| compound | symmetry | case | theory | remark | result | measured |
|---|---|---|---|---|---|---|
| Pt3SSe3Te2 | Cm | - | PET-OMAD-S (machine-learned potential) | - | B_0 59 GPa | - |
| Ti2Ge | P4/nmm | - | TM | - | electronic DOS in a window of about ±0.2 eV centered on the Fermi energy 0.894 states/eV per atom | - |
| Sc2TiO5 | Cmcm | (001) surface, 15.0 Å film | r2SCAN | - | electron affinity (EA) 4.1 eV | - |
| hexagonal B6NbSc2 | P6/mmm | - | r²SCAN-L | - | formation energy -0.9 eV/atom | - |
| (110)-oriented monoclinic Ba2O8Sn3 surface | C2/m | 5.7 Å film | HSE12 | - | valence band maximum below the vacuum level 6.1 eV | - |
| Nb5Pt4Cu | P4/mmm | neutral Cu vacancy, 40-atom cell, from the pure elements | PBEsol | doubtful | formation energy E_f 2.3 eV | - |
| cubic CrMn2Ni | Fm-3m | vanadium atom occupying a Cr lattice site, 1 in 8 | PBEsol | doubtful | lattice parameter a 5.653 Å; average distance from the dopant site to its 8 nearest neighbors 2.458 Å; ΔV/V (per-atom volumes) 0.486 % | - |
| (11-20)-oriented hexagonal PdSnZr surface | P6_3/mmc | 9.3 Å film | HSE06 | - | workfunction 4.4 eV | - |
| monoclinic Al5AsGa3N7 | Cm | - | HSE06 | - | electronic DOS in a window of about ±0.4 eV centered on the Fermi energy 0.016 states/eV per atom | - |
| tetragonal NbTiV | P4/nmm | neutral vacant Nb site (Va_{Nb}), 24-atom cell | r2SCAN | - | average outward relaxation of the first-neighbor shell around the defect -0.056 Å; greatest distance moved by any host atom 0.171 Å | - |
| monoclinic SiSn | Pm | Bi atom occupying a Sn lattice site (Bi_{Sn}) (site 3 of 6), 1 in 12 | r2SCAN | doubtful | ΔE_sub 0.7 eV | - |
| rhombohedral As2Ga6InP5 | R3m | neutral vacant Ga site (Va_{Ga}) (site 1 of 6), 42-atom cell, from the pure elements | HSE06 | doubtful: it includes the strain energy of another functional's geometry | formation energy E_f 5.2 eV | - |
| Ga4Al2PAs5 | P1 | neutral As-on-Al antisite (site 1 of 2), 24-atom cell, from the pure elements | PET-MAD-S 1.6 (machine-learned potential) | - | formation energy E_f 2.6 eV | - |
| WAl12 | Im-3 | Zr substituting for Al, 1 in 24 | LDA | - | electronic DOS in a window of about ±0.4 eV centered on the Fermi energy 0.392 states/eV per atom | - |
| orthorhombic Ir3Pt3Ti2 | Pmmm | neutral vacant Ti site (Va_{Ti}), 32-atom cell, from the pure elements | r²SCAN+SOC | doubtful: it includes the strain energy of another functional's geometry | formation energy E_f 4.5 eV | - |
| La2Pd6Al | R-3m | - | HSE06 | - | calculated band gap E_g 0.0 eV | - |
| L12 TiPd3 | Pm-3m | - | MVS | - | electronic DOS in a window of about ±0.2 eV centered on the Fermi energy 0.754 states/eV per atom; average Fermi velocity 1.875 10⁵ m/s | - |
| cubic InPt7 | Fm-3m | Ga atom occupying an In lattice site (Ga_{In}), 1 in 8 | r2SCAN | - | ΔE_sub -0.1 eV | - |
| Pt7Ge | Fm-3m | neutral Pt-on-Ge antisite, 32-atom cell, Ge-rich | r²SCAN+SOC | - | formation energy E_f 1.4 eV | - |
| orthorhombic Ge2SiSn | Pmc2_1 | Nb atom occupying a Sn lattice site (Nb_{Sn}) (site 2 of 2), 1 in 8 | BEEF-vdW | doubtful: it includes the strain energy of another functional's geometry | ΔE_sub 2.0 eV | - |
| BaCuAlSi2 | I-4m2 | (100) surface, 4.3 Å film | r2SCAN | - | workfunction 3.0 eV | - |
| (100)-oriented tetragonal AsO5Ta surface | P4/n | 16.6 Å film | OFR2 | doubtful: it includes the strain energy of another functional's geometry | specific surface energy 1.2 J m-2 | - |
| MgRh4ZnGa2 | P4/mmm | - | PBEsol | - | electronic DOS in a window of about ±0.4 eV centered on the Fermi energy 0.328 states/eV per atom | - |
| orthorhombic Br2ITi | Amm2 | neutral vacant Br site (Va_{Br}) (site 2 of 3), 32-atom cell, from the pure elements | HSE06+D3(BJ) | doubtful: it includes the strain energy of another functional's geometry | formation energy E_f 3.7 eV | - |
| trigonal S2Se2SnV | P-3m1 | - | r²SCAN+D3(BJ) | - | electronic DOS in a window of about ±0.4 eV centered on the Fermi energy 0.316 states/eV per atom; spin polarization around the Fermi energy 82.71 %; maximum spin magnetic moment on a single atom 1.380 μ_B | - |
| triclinic ScPS4 (scandium thiophosphate) | P-1 | atomically thin sheet, 1 layer | r²SCAN+D3(BJ) | - | conduction-band effective mass 1.22 m0 | - |
| SrZnO2 | Cmcm | - | rigid-ion Morse (force field) | doubtful: the cell is unstable against strain in DFT | B_0 97 GPa | - |
| rhombohedral AlAsInSb | R3m | neutral vacant Al site (Va_{Al}), 28-atom cell, from the pure elements | optB88-vdW | doubtful: it includes the strain energy of another functional's geometry | formation energy E_f 2.7 eV | - |
| (100)-oriented tetragonal Ni2P2Sr surface | I4/mmm | 11.7 Å film | r2SCAN | - | workfunction 3.7 eV | - |
| rutile hafnium oxide | P4_2/mnm | - | PBEsol | - | atomic volume 12 A^3/atom | HfO2 (P21/c): volume 11.53 Å³/atom (diffraction) |
| Bi2S3 | P-1 | neutral Bi vacancy (site 3 of 3), 30-atom cell | HSE06 | - | calculated largest eigenvalue gap in the neighborhood of the Fermi level 1.494 eV; calculated energy of the lowest unoccupied state relative to the highest occupied state 0.000 eV | undoped Bi2S3 (orthorhombic, Pnma): band gap 1.3 eV |
| (100)-oriented monoclinic Al2AsIn3P4 surface | C2 | 4.5 Å film | mTASK | - | electron affinity (EA) 3.8 eV | - |